Computed values

DFT-r2SCAN predicts that NbTiSr₂O₆ (I4/m, #87) has a DOS within ~0.4 eV of EF of 0.211 states/eV per atom. DFT-PBEsol predicts that LiH₂N (Fddd, #70) has an average ε∞ of 2.822 and an isotropically averaged refractive index n(λ → ∞) of 1.680. SevenNet-l3i5 (machine-learned potential) predicts that a (010)-oriented surface of Zn₂Li₃SbO₆ (C2/m, #12) (4.6 Å thin film) has a surface energy of 0.94 J/m2. HSEsol predicts that Al₂B₃N₅ (Cm, #8) has a calculated max. energy gap near EF of 4.201 eV and a calculated gap between the highest occupied and lowest unoccupied levels of 4.201 eV. DFT-PBE gives the (100) surface of In2GaAs2Sb (Imm2) (8.8 Å film) a conduction band minimum below the vacuum level of 3.98 eV. DFT-PBEsol predicts that the (010) surface of BaAg2HfO4 (C2/m) (5.1 Å film) has a conduction band minimum below the vacuum level of 2.99 eV. DFT-PBE predicts that neutral antisite Pb on the Ca sublattice in PbCa₃F₈ (Pm3̄m, #221) (calculated in a cell of 24 atoms) has a calculated max. energy gap near EF of 4.644 eV and a calculated gap between the highest occupied and lowest unoccupied levels of 4.644 eV. DFT-PBE gives a (100)-oriented surface of t-hafnium oxide (3.6 Å thin film) a nearest-neighbor distance averaged over all atoms of 1.995 Å, an extent of the slab's atomic coordinates along the surface normal of 1.888 Å and a shortest nearest-neighbor distance of 1.995 Å. PBE+D3(BJ) gives a (100)-oriented surface of KCsH₂F₄ (I422, #97) (11.9 Å thin film) (remark: doubtful: the cells may differ in a second way, such as a distortion that only some of them made, so their differences needn't come from the stated change) a conduction band minimum below the vacuum level of 1.10 eV. As measured, AgGaSe2 (I-42d) has a volume of 24.42 Å³/atom (diffraction). DFT-PBEsol gives chalcopyrite silver gallium selenide an average volume per atom of 24.3 Å³/atom. DFT-PBE gives a (110)-oriented surface of ordered Zr₀.₅Ti₀.₅N (P4/mmm, #123) (6.7 Å thin film) a work function Φ of 2.44 eV. HSE06@PBE gives a nanosheet of SnGePI (Pmn2₁, #31) (1-layer slab) an ionisation energy of 5.42 eV. DFT-PBE gives Sn₂ZrPbO₈ (Cmm2, #35) (remark: doubtful: it includes the strain energy of another functional's geometry) an enthalpy of mixing ΔH_mix from the Cmmm end members PbSn₃O₈ and PbZr₃O₈ of 9.078 meV/atom. DFT-PBEsol gives a neutral N vacancy (site 1 of 4) in Al₂Ga₃InN₆ (R3, #146) (calculated in a cell of 24 atoms) an average outward breathing displacement of the defect's nearest neighbours of -0.013 Å and a greatest distance moved by any host atom of 0.088 Å. SevenNet-l3i5 (machine-learned potential) gives a neutral Zr-on-Cd antisite (site 2 of 2) in Cd2HfZrO6 (R3) (30-atom cell, from the pure elements) an energy of formation of -3.03 eV. DFT (LDA) predicts that AlIn₂ScYN₅ (Imm2, #44) (remark: doubtful: it includes the strain energy of another functional's geometry) has a heat of formation of -1.11 eV per atom. r2SCAN+rVV10 predicts that a nanosheet of BiI3-type ferric chloride (1-layer slab) (remark: not the ground state) has a calculated E_gap of 1.34 eV. PBE+D3 gives ordered Al₀.₅Ga₀.₅H₃ (Imma, #74) a bulk modulus K of 33 GPa. optB88-vdW predicts that Ru₆NbTaTi₄ (Amm2, #38) (remark: doubtful: it includes the strain energy of another functional's geometry) has a heat of formation of -0.60 eV per atom. CHGNet 0.3.0 (machine-learned potential) predicts that aluminum monoxycarbide (P6̄m2, #187) has an average volume per atom of 10.7 Å³/atom. DFT-r2SCAN gives a (112̄0)-oriented surface of SnSi₂Ge₃ (P3m1, #156) (H-capped slab of thickness 4.1 Å) a conduction band minimum below the vacuum level of 2.96 eV. DFT-PBEsol predicts that S on the Cl site (next to 4 Ag and 2 Na) in AgNaCl₂ (P4/mmm, #123) (on 1 of 16 sublattice sites) has an energy of substitution of 1.57 eV. revPBE gives a (112̄0)-oriented surface of Si₂CGe (R3m, #160) (6.7 Å thin film) a work function Φ of 4.31 eV. DFT-PBEsol predicts that a (100)-oriented surface of In₂Ni (I4/mcm, #140) (9.5 Å thin film) has a surface energy of 1.00 J/m2.